DFT results

- orthorhombic LaTe2 [Pma2], free holes: r2SCAN + SOC (remark: The undoped crystal's own electrons and holes change the coefficient by 10 μV/K or more up to 10²⁰ per cm³ at 300 K, up to 10²⁰ at 600 K and up to 10²⁰ at 900 K, and the second set's often at heavier doping and lower temperature too. Those values hang on the overlap, and on giving electrons and holes the same relaxation time. r2SCAN can close a real gap. HSE06 gives these bands no gap) S at carrier concentration 1e+18 cm⁻³ and T = 600 K 75 uV/K, S at carrier concentration 1e+19 cm⁻³ and T = 600 K 77 uV/K, S at carrier concentration 1e+20 cm⁻³ and T = 600 K 88 uV/K, S at carrier concentration 1e+21 cm⁻³ and T = 600 K 25 uV/K
- monoclinic Ca2P2S6 [P2_1/c], electron transport: r2SCAN + SOC max. power factor/τ (T = 300 K) 14 ×10¹⁰ W/(m K² s), max. power factor/τ (T = 600 K) 24 ×10¹⁰ W/(m K² s), max. power factor/τ (T = 900 K) 29 ×10¹⁰ W/(m K² s)
- triclinic BaSiTe3 [P-1]: HSE06 + SOC Seebeck coefficient α at 900 K without doping 1 uV/K
- rhombohedral Cs4PbCl6 [R-3c]: r2SCAN+rVV10 root-mean-square displacement of Cs along one axis at 0 K 0.052 Å, root-mean-square displacement of Pb along one axis at 0 K 0.040 Å, root-mean-square displacement of Cl along one axis at 0 K 0.069 Å
- tetragonal CaRuO4 [I4_1/amd]: r2SCAN energy above the hull (EAH) 57 meV/atom, cohesion energy 5.05 eV atom⁻¹, ρ 3.85 g/cm³
- trigonal MgInAlF6 [P312]: r2SCAN phonon free energy F_ph(50 K) 56 meV/atom, phonon free energy F_ph(100 K) 53 meV/atom, phonon free energy F_ph(200 K) 39 meV/atom, phonon free energy F_ph(298 K) 18 meV/atom, phonon free energy F_ph(600 K) -86 meV/atom, phonon free energy F_ph(1000 K) -281 meV/atom
- tetragonal TaSiAs [P4/nmm]: r2SCAN + SOC (remark: The undoped crystal's own electrons and holes change the coefficient by 10 μV/K or more up to 10²¹ per cm³ at 300 K, up to 10²¹ at 600 K and up to 10²¹ at 900 K, and the second set's often at heavier doping and lower temperature too. Those values hang on the overlap, and on giving electrons and holes the same relaxation time. r2SCAN can close a real gap. HSE06 gives these bands no gap) Seebeck coefficient α at 300 K without doping 4 uV/K, Seebeck coefficient α at 600 K without doping 0 uV/K, Seebeck coefficient α at 900 K without doping 0 uV/K
- monoclinic AlTe [C2/m], T = 600 K: r2SCAN+rVV10 third-order force as a percentage of the second-order force for classical thermal displacements 25, four-phonon percentage of the total scattering rate of heat-carrying phonons 16, coherences' conductivity κ_C as a percentage of total lattice thermal conductivity 3
- orthorhombic Ag2PdO2 [Immm]: r2SCAN directionally averaged high-frequency permittivity 9.84
- CaNiPd3O8 [R-3m], at 300 K: r2SCAN+U a-axis lattice thermal conductivity 26 W/m·K, b-axis lattice thermal conductivity 26 W/m·K, lattice thermal conductivity along the c axis 5.2 W/m·K
- AlGeTe [R-3m], electrons: r2SCAN + SOC (remark: The undoped crystal's own electrons and holes change the coefficient by 10 μV/K or more up to 10¹⁸ per cm³ at 900 K, and the second set's often at heavier doping and lower temperature too. Those values hang on the gap, and on giving electrons and holes the same relaxation time. r2SCAN usually makes a gap too narrow. HSE06 gives these bands a gap of 1.20 eV) peak τ-scaled power factor σS²/τ at 300 K under the constraint abs(S) ≥ 100 μV K⁻¹ 4.3 ×10¹⁰ W/(m K² s), peak τ-scaled power factor σS²/τ at 600 K under the constraint abs(S) ≥ 100 μV K⁻¹ 32 ×10¹⁰ W/(m K² s)
- SrAuSi3 [I4mm]: r2SCAN maximum phonon frequency 356 cm^-1, centroid of the phonon DOS 191 cm^-1, θ_D (from mean phonon frequency) 367 K, largest gap in the vibrational density of states (VDOS) 0 cm^-1, zero-point energy (ZPE) 35.6 meV/atom, c_v at 298 K 0.311 J g⁻¹ K⁻¹ [experimental value: Debye temperature = 410 K (BaNiSn3 type, polycrystal, calorimetric, specific heat)]
- tetragonal Ba3AlO5 [I4/mcm]: r2SCAN magnetisation μ_0M 0.076 T, P(E_F) -100 %
- orthorhombic Cd2GeAs4 [Pnma]: r2SCAN (remark: without LO-TO splitting) highest phonon wavenumber at q = 0 (without LO–TO splitting) 285 cm^-1
- orthorhombic PdP2O6 [Pmna]: r2SCAN atomic volume 13.6 Å^3/atom [experimental value: volume = 13.41 Å³/atom (diffraction)]
- orthorhombic LaBS3 [Pna2_1], T = 300 K: r2SCAN median mean free path of heat carriers 29 nm, median v_g (heat carriers) 2.5 km s⁻¹, median phonon scattering time for heat-carrying modes 9.6 ps